Calculated properties

Compound & Symmetry & Case & experiment & Method & Remark & Calculated energy gap [eV] \\
\hline
Mo$_2$C (dimolybdenum carbide) & - & (11$\bar{2}$0)-oriented film, ~10 Å thick, outermost Mo replaced by W & - & DFT-HSE06 & - & 0.00 \\
Sc$_5$Si$_2$Te$_2$ & - & (001)-oriented film, thickness ≈ 11 Å, indices referred to the ordered cell & - & DFT (LDA) & - & 0.00 \\
LaCo2GeN & Cmcm & - & - & HSEsol & - & 0.00 \\
monoclinic SrAg$_2$SnS$_2$Se$_2$ & C2, no. 5 & - & - & M06-2X & - & 3.56 \\
rhombohedral ordered K$_{2.5}$Li$_{0.5}$Sb & R$\bar{3}$m, no. 166 & - & - & DFT-HSE06 & - & 1.09 \\
orthorhombic PbSn$_2$S$_2$Se (1 1 0) & Cmc2$_1$, no. 36 & 17.0 Å slab & - & DFT-HSE06 & doubtful: the cells may differ in a second way, such as a distortion that only some of them made, so their differences needn't come from the stated change & 1.57 \\
monoclinic Ba$_4$Sr$_3$Ca$_2$ (0 1 0) & C2/m, no. 12 & 10.0 Å slab & - & optB88-vdW & - & 0.00 \\
orthorhombic YSI & Pmmn, no. 59 & freestanding sheet, 2-layer stack & - & r2SCAN+D3(BJ) & - & 3.13 \\
Mg2Ge2SbAs2P & C2 & - & - & DFT-PBEsol & - & 0.67 \\
monoclinic Pb$_2$CdO$_2$Cl$_2$ & C2/m, no. 12 & - & - & TM & - & 2.36 \\
MoPd2Au2 & P-3m1 & (10-10) surface, 7.2 Å film & - & DFT-HSE06 & - & 0.00 \\
BaAg5Zn2 & Immm & - & - & N12 & - & 0.00 \\
orthorhombic Ta$_6$W$_5$Co & Immm, no. 71 & - & - & DFT-HSE06 & - & 0.00 \\
La2C2O & - & (010) film, about 9 Å thick (on the ordered crystal's own axes), with B for the outermost C & - & DFT-r2SCAN & - & 0.00 \\
hexagonal PtAu$_3$ (11$\bar{2}$0) & P$\bar{6}$m2, no. 187 & 8.4 Å slab & - & DFT-HSE06 & - & 0.00 \\
rhombohedral Sc$_4$Pt$_2$CuZn (11$\bar{2}$0) & R$\bar{3}$m, no. 166 & 11.5 Å slab & - & DFT-HSE06 & - & 0.00 \\
monoclinic Ba$_2$Cu$_2$BiS$_5$ (0 1 0) & C2/m, no. 12 & 8.1 Å slab & - & EV93 & - & 0.00 \\
β-PtO2 & Pnnm & (100) surface, 11.2 Å film & PtO2 (P-3m1): band gap = 1.3 eV (film, optical) & DFT (LDA) & - & 0.00 \\
La3ZnAl3Si2 & P-62m & (10-10) surface, 12.5 Å film & - & DFT-r2SCAN & - & 0.00 \\
hexagonal CaPd$_2$Sn (10$\bar{1}$0) & P6$_3$/mmc, no. 194 & 11.8 Å slab & - & r2SCAN+D3(BJ)-ATM & - & 0.00 \\
monoclinic Ge$_2$Si (1 0 0) & P2$_1$, no. 4 & slab thickness 11.7 Å, H-passivated & - & DFT (LDA) & - & 1.14 \\
orthorhombic MgCoAs & Pnma, no. 62 & - & - & DFT-HSE06 & - & 0.00 \\
hexagonal Ba$_3$CrN$_3$ (0001) & P6$_3$/m, no. 176 & 8.1 Å slab & - & WC & - & 0.00 \\
tetragonal Tl$_2$MnSnTe$_4$ (1 0 0) & I$\bar{4}$2m, no. 121 & 12.6 Å slab & - & DFT-HSE06 & not the ground state & 1.24 \\
orthorhombic Al$_2$InGaP$_3$Sb & Amm2, no. 38 & - & - & DFT-r2SCAN & - & 1.01 \\
Cs4K4TeSe3 & I4mm & - & - & GW (G0W0 from r2SCAN) & - & 3.61 \\
tetragonal AgHg$_2$AlSe$_4$ (1 0 0) & I$\bar{4}$2m, no. 121 & 9.0 Å slab & - & rMS-RPBEl & - & 1.41 \\
rhombohedral RhPt$_3$ (11$\bar{2}$0) & R$\bar{3}$m, no. 166 & 5.5 Å slab & - & r2SCAN+SOC & - & 0.00 \\
La4Bi2AsTe & P2/m & - & - & HSEsol & - & 0.00 \\
hexagonal barium bromide (10$\bar{1}$0) & P$\bar{6}$2m, no. 189 & 7.3 Å slab & - & DFT-HSE06 & - & 5.77 \\
monoclinic SrZrPdTe$_3$ (0 1 0) & P2$_1$/m, no. 11 & 8.2 Å slab & - & DFT (LDA) & - & 0.58 \\
orthorhombic CuPtSb (0 1 0) & Cmce, no. 64 & 12.0 Å slab & - & HSE12s & - & 0.00 \\